DFT results

formula  symmetry  system  method  remark  result  experimental value
trigonal MnPtTe$_{2}$  P-3m1  -  GGA-PBE  -  electronic DOS in a window of about ±0.2 eV centered on the Fermi energy 0.589 states/eV per atom; average Fermi velocity 5.584 10⁵ m/s; near-E$_{F}$ spin polarization -9.02 %; largest atomic spin magnetic moment 3.690 Bohr magnetons  -
InAlN2  P3m1  -  r²SCAN  -  formation energy from the elements -0.74 eV per atom  -
TaWSe$_{4}$  -  two-dimensional structure  LDA  -  vacuum work function 5.57 eV  -
CsCl-type LiHg  Pm-3m  -0.75% axial strain in the [110] direction  rVV10  -  cell volume per atom 19.0 Å^3/atom  unstrained LiHg (Pm-3m): volume 17.76 Å³/atom (diffraction)
MnP-type nickel germanide  -  -  GGA-PBE  doubtful: it includes the strain energy of another functional's geometry  formation energy from the elements -0.30 eV per atom  -
rhombohedral Sc$_{2}$FeAl$_{3}$  R-3m  constrained to the Lu$_{2}$FeAl$_{3}$ lattice  optB88-vdW  -  electronic DOS in a window of about ±0.2 eV centered on the Fermi energy 0.969 states/eV per atom; near-E$_{F}$ spin polarization -22.22 %; largest atomic spin magnetic moment 2.110 Bohr magnetons  -
monoclinic CoZnO$_{2}$  Cm  (001)-plane biaxial strain: -1%  GGA-PBEsol  -  longest O bond length in the first coordination shell 1.989 Å; strain perpendicular to the (001) plane 1.618 %  -
HfZrSSe3  P3m1  +0.75% biaxial strain in the (0001) plane  PBE+D3(BJ)  -  min. optical phonon freq. at Γ (imag. as negative) 26.90 cm-1  -
GaPS2Te2  C2, No. 5  -  PBE+D3(BJ)  -  ⟨d⟩ from the Ga site to its 2 NNs 2.350 Å  -
hexagonal ordered Si$_{0.5}$Sn$_{0.5}$  P6$_{3}$mc  -1% axial strain in the [1-100] direction  GFN1-xTB (tight binding)  -  cell volume per atom 27.4 Å^3/atom  -
scheelite-type zirconium germanate  -  +2.25% axial strain in the [001] direction  GGA-PBEsol  -  cell volume per atom 10.5 Å^3/atom  unstrained ZrGeO4 (I41/a): volume 10.41 Å³/atom (diffraction)
trigonal ordered Ga$_{0.5}$In$_{0.5}$N  P3m1  -  GW (G₀W₀@PBE)  -  theoretical E$_{g}$ 0.93 eV  Ga0.5In0.5N (alloy, wurtzite, P63mc): band gap 1.75 eV (film, 295 K, optical absorption)
orthorhombic barium hydride  -  -  MACE-MPA-0 (machine-learned potential)  -  compression modulus 36 GPa  -
tetragonal HfWTe$_{8}$  P422  -  MACE-MPA-0 (machine-learned potential)  -  min. optical phonon freq. at Γ (imag. as negative) 37.80 cm-1  -
hexagonal lithium aluminum oxide  P6$_{3}$/mmc  -  GW (G₀W₀@PBE)  -  theoretical E$_{g}$ 6.02 eV  -
monoclinic ordered Ge$_{0.5}$Si$_{0.5}$O$_{2}$  P2$_{1}$/c  uniaxial [001] strain of +2.25%, laterally clamped  PBE+D3  -  theoretical E$_{g}$ 2.70 eV  -
trigonal Ga$_{3}$AsSb$_{2}$  P3m1  +3.6% axial strain in the [1-100] direction  LDA  -  electronic DOS in a window of about ±0.2 eV centered on the Fermi energy 0.032 states/eV per atom; ΔE vs. the undeformed cell 9.198 meV atom⁻¹; uniaxial tensile stress (negative in compression) 3.190 GPa  -
monoclinic Co$_{5}$Pd$_{2}$  C2/m  (100)-plane biaxial strain: -1.5%  EAM (force field)  -  ΔE vs. the undeformed cell 4.635 meV atom⁻¹; avg. in-plane stress (+ = tension) -4.021 GPa  -
orthorhombic ordered Sn$_{0.5}$Si$_{0.5}$O$_{2}$  Cmmm  -  rSCAN  -  cell volume per atom 9.8 Å^3/atom  -
cubic cobalt  Fm-3m  -  LDA  -  total magnetic moment per atom 1.49 μB/atom  saturation moment per atom 1.7 μB (fcc, bulk phase value)
orthorhombic RbNa$_{5}$S$_{6}$  Amm2  -  LDA  -  directionally averaged hole effective mass (harmonic mean) 1.241 m_0  -
monoclinic PtPdCo$_{2}$Si$_{4}$  Pm  -  PET-OMat-S (machine-learned potential)  -  min. optical phonon freq. at Γ (imag. as negative) 101.8 cm-1  -
monoclinic Ca$_{2}$Mg$_{4}$SbBi$_{3}$  Cm  -  PET-MAD-S 1.6+D3(BJ) (machine-learned potential)  -  cell volume per atom 29.2 Å^3/atom  -
rhombohedral AuAlAsBr  R3m  constrained to the AuAlAsCl lattice  GGA-PBE  -  theoretical E$_{g}$ 0.96 eV  -